Calculated properties

SrPbSn2O6 in R3, uniaxially strained by -1.6% along [0001] | GGA-PBEsol | strain energy 0.890 meV per atom | uniaxial stress σ (positive in tension) -1.194 GPa
BaTa2As2O11 in R-3m, +2.4% biaxial strain in the (11-20) plane | GGA-PBEsol | lowest optical phonon frequency at Γ (imaginary shown as negative) -75.93 1/cm | average electronic part of the relative permittivity 3.896 | direction-averaged n(0) 1.974
ScHfZnCd in P4mm | PET-OMat-S (machine-learned potential) (remark: without LO-TO splitting) | maximum zone-center phonon frequency (no LO-TO splitting) 193 1/cm
Ag2In2Zr2Te3Se3 in Pm | PET-MAD-S 1.6 (machine-learned potential) | average volume per atom 28.2 Å^3/atom
K3NaC4N4 in Pm | GGA-PBEsol | average volume per atom 35.2 Å^3/atom
AgGaP2Se4S2 in C2 | rVV10 | E_f -0.24 eV per atom
BaPtBiO6 in P312, +0.5% uniaxial strain along [11-20] | r²SCAN | density of states within about 0.2 eV of the Fermi energy 0.872 states/eV per atom | strain energy 0.109 meV per atom | uniaxial stress σ (positive in tension) 0.452 GPa
tetragonal SrC2 in I4/mmm, (100) biaxial strain, ε = -0.5% | PET-OMat-S (machine-learned potential) | average volume per atom 19.1 Å^3/atom; vs experimental value: unstrained SrC2 (I4/mmm): volume 19.09 Å³/atom (diffraction)
ScIr2NiB in P4/mmm | SevenNet-0 (machine-learned potential) | B_0 184 GPa
ScIn2N3 in Immm | GGA-PBEsol | B_0 189 GPa
In2Al2PBi3 in P3m1 | GGA-PBEsol | E_f 0.05 eV per atom
TaGa in Cmcm | GGA-PBEsol (remark: without LO-TO splitting) | maximum zone-center phonon frequency (no LO-TO splitting) 302 1/cm